Calculated properties

Crystal & Symmetry & Case & Method & Remark & Highest Γ-point phonon frequency [cm⁻¹] & experiment \\
\hline
Cl1 O3 Rb1 & R3m & uniaxial strain ε = +1.6% along [1$\bar{1}$00] & PBE & without LO-TO splitting & 876 & - \\
Ba1 Ge3 O9 Sr2 & P4/mmm & - & rigid-ion Morse (force field) & without LO-TO splitting & 728 & - \\
C3 Mo1 Si2 & P3m1 & - & PET-MAD-S 1.6 (machine-learned potential) & without LO-TO splitting & 845 & - \\
SeTiO4 & Cmmm & - & PET-MAD-S 1.6 (machine-learned potential) & without LO-TO splitting & 636 & - \\
rock-salt NaBr & Fm-3m & +2% uniaxial strain along [001] & PBEsol+D3(BJ) & without LO-TO splitting & 163 & NaBr (Fm-3m): highest zone-centre phonon 135 cm⁻¹ (film, far-infrared transmission) \\
wurtzite MgTe & P6$_3$mc & - & PET-MAD-S 1.6 (machine-learned potential) & without LO-TO splitting & 279 & - \\
rock-salt ScBi & Fm$\bar{3}$m & - & RPBE & without LO-TO splitting & 174 & - \\
HfSSe & P-3m1 & at 2 GPa & PET-OMat-S+D3(BJ) (machine-learned potential) & without LO-TO splitting & 329 & - \\